1. SrMoF6 (space group I4/m), +1% uniaxial strain along [110]: PBEsol DOS within ~0.2 eV of EF 0.963 states/eV per atom, spin polarization near EF 100 %, maximum spin magnetic moment on a single atom 1.235 Bohr magnetons
2. MnZnSe2 (space group P-4m2): r²SCAN+rVV10 maximum spin magnetic moment on a single atom 4.245 Bohr magnetons
3. tetragonal ordered LiBa0.5Sr0.5Sb (space group P-4m2): r²SCAN calculated band gap Eg 1.78 eV
4. hexagonal WFe5 (space group P-62m), on the lattice of WNi5: HSE06 magnetic moment per atom 2.11 μB per atom
5. HP3-SiS2, +1.6% biaxial strain in the (001) plane, other dimensions held: r²SCAN strain energy 1.734 meV per atom, mean in-plane stress σ∥ (positive = tensile) 0.860 GPa
6. Sn2Cd2SSe3 (space group R3m), on the lattice of Sn2Ge2SSe3: HSEsol (remark: doubtful: the gap is so narrow that the bands may be crossed or inverted) calculated band gap Eg 0.11 eV
7. rhombohedral ZnGeN2 (space group R3m): vdW-DF2 average volume per atom 12.8 Å^3/atom; vs expt.: ZnGeN2 (Pna21): volume 11.40 Å³/atom (diffraction)
8. Tl4BiSb3 (space group I4/mmm), on the lattice of In4BiSb3: rVV10 (remark: without LO-TO splitting) ω_max(Γ) 85 cm-1